First-principles data

When Sm₃InN [Pm3̄m] is calculated with DFT (PBE), the lattice constant a is 5.008 Å, the density is 7.666 g/cm³, the mean distance to the nearest neighbour is 2.712 Å and the mean distance from Sm to its 2 nearest neighbours is 2.504 Å. As measured, Sm3InN (Pm-3m) has a = 4.908 Å (cubic). When P on the C site in 3C-SiC [F4̄3m] (1-in-16 replacement) is calculated with DFT (PBEsol), the lattice constant a is 4.406 Å, the mean distance from the doped site to its 4 nearest neighbours is 2.169 Å and the change in volume per atom is 3.443 %. We ran DFT (PBEsol) on PbSnSSe [P3m1] and found that its lattice constant a is 4.072 Å, its lattice constant c is 7.466 Å, its density is 6.766 g/cm³, its mean distance to the nearest neighbour is 2.861 Å and its shortest distance between two atoms is 2.847 Å. We ran PBE+D3(BJ) on P substituting for S in 1T-NbS2 [P-3m1] (under +1% of biaxial strain in the (0001) plane, 1 in 18) and found that its lattice constant a is 3.350 Å, its lattice constant c is 5.665 Å, its mean distance from the doped site to its 3 nearest neighbours is 2.477 Å and its change in volume per atom is -0.719 %. When inverse Heusler Mn₂RuSi is calculated with DFT (PBEsol) (remark: doubtful), the lattice constant a is 5.717 Å, the density is 8.497 g/cm³, the mean distance to the nearest neighbour is 2.476 Å and the shortest distance between two atoms is 2.476 Å. As measured, it has a = 5.826 Å. When zinc-blende ZnO is calculated with r2SCAN meta-GGA, the lattice constant a is 4.563 Å, the density is 5.690 g/cm³, the mean distance to the nearest neighbour is 1.976 Å and the mean distance from Zn to its 4 nearest neighbours is 1.976 Å. As measured, ZnO (F-43m) has a = 4.47 Å (zinc-blende). As measured, ZnO (hexagonal (6mm), P63mc) has a density of 5.68 g/cm³ (single crystal). When Pd on the Ni site in Al₃Ni₂ [R3̄m] (x_Pd = 25%) is calculated with DFT (PBE), the lattice constant a is 2.824 Å, the mean distance from the doped site to its 12 nearest neighbours is 2.727 Å and the change in volume per atom is 3.736 %. We ran DFT (PBEsol) on N on the S site in FeIn₂S₄ [I4₁/amd] (1-in-16 replacement) and found that its lattice constant a is 7.345 Å, its lattice constant c is 10.41 Å, its mean distance from the doped site to its nearest neighbour is 1.928 Å and its change in volume per atom is -2.932 %. When Si on the N site (site 4 of 4) in ordered In₀.₇₅Ga₀.₂₅N [Pm] (x_Si = 25%) is calculated with DFT-LDA, the lattice constant a is 5.922 Å, the lattice constant b is 3.318 Å, the lattice constant c is 6.542 Å, the mean distance from the doped site to its 4 nearest neighbours is 2.487 Å and the change in volume per atom is 14.43 %. We ran DFT (PBE) on TiVC₂ [R3̄m] and found that its lattice constant a is 3.000 Å and its lattice constant c is 14.74 Å. We ran DFT (PBE) on Mn₂FeSn [Ama2] and found that its lattice constant a is 4.295 Å, its lattice constant b is 9.431 Å, its lattice constant c is 5.443 Å, its density is 8.570 g/cm³, its mean distance to the nearest neighbour is 2.514 Å and its shortest distance between two atoms is 2.439 Å. When Pt₂NiCu₉ [P4/mmm] is calculated with DFT-LDA, the lattice constant a is 3.598 Å and the lattice constant c is 10.66 Å. When a (010)-oriented film of Sc₂Pt₃Si₂ (~9 Å thick) is calculated with DFT (PBEsol), the lattice constant a is 4.028 Å, the lattice constant b is 6.339 Å, the mean distance to the nearest neighbour is 2.529 Å and the height between the outermost atoms is 7.149 Å. When P on the As site in Cu₂As [P4/nmm] (x_P = 12.5%) is calculated with DFT (PBEsol), the lattice constant a is 3.732 Å, the lattice constant c is 5.846 Å, the mean distance from the doped site to its 9 nearest neighbours is 2.489 Å and the change in volume per atom is -1.113 %. We ran DFT (PBE) on Zn₂SiO₄ phase II and found that its lattice constant a is 7.115 Å and its lattice constant c is 6.509 Å. As measured, Zn2SiO4 (I-42d) has a = 7.007, c = 6.464 Å (diffraction structure refinement). We ran DFT (PBEsol) on YScAlN3 [P3m1] and found that its lattice constant a is 3.180 Å and its lattice constant c is 7.704 Å. When Ge on the Bi site in demicheleite-(Br) (BiSBr) [Pnma] (1-in-8 replacement) is calculated with r2SCAN+D3(BJ), the lattice constant a is 8.236 Å, the lattice constant b is 4.030 Å, the lattice constant c is 9.868 Å, the mean distance from the doped site to its 5 nearest neighbours is 2.686 Å and the change in volume per atom is -0.568 %. When ordered Ga₁.₅Al₀.₅O₃ [Cm] is calculated with DFT (PBEsol), the lattice constant a is 12.15 Å, the lattice constant b is 3.005 Å, the lattice constant c is 5.773 Å, the density is 5.395 g/cm³, the mean distance to the nearest neighbour is 1.857 Å and the β of the conventional cell is 104.0 °. When Zr2Al [I4/mcm] is calculated with DFT (PBE), the lattice constant a is 6.853 Å and the lattice constant c is 5.378 Å. Measurements on it find a = 6.854, c = 5.501 Å (powder, X-ray diffraction). When Ba₂TiSnO₆ [Amm2] is calculated with r2SCAN meta-GGA, the lattice constant a is 8.082 Å, the lattice constant b is 5.797 Å and the lattice constant c is 5.819 Å. We ran r2SCAN meta-GGA on ordered Sn₀.₅Ge₀.₂₅Si₀.₂₅ [P3m1] and found that its lattice constant a is 4.277 Å and its lattice constant c is 14.15 Å. When As on the Se site in β-InSe (1-in-16 replacement) is calculated with PBE+D3(BJ), the lattice constant a is 4.044 Å, the lattice constant c is 16.53 Å, the mean distance from the doped site to its 3 nearest neighbours is 2.597 Å and the change in volume per atom is -0.367 %. When Al on the Sn site in SnS₂ [Fd3̄m] (x_Al = 25%) is calculated with DFT (PBEsol), the lattice constant a is 10.16 Å, the mean distance from the doped site to its 6 nearest neighbours is 2.423 Å and the change in volume per atom is -5.609 %. When TiSiC₂ [P3m1] is calculated with DFT (PBE), the lattice constant a is 3.210 Å and the lattice constant c is 21.20 Å.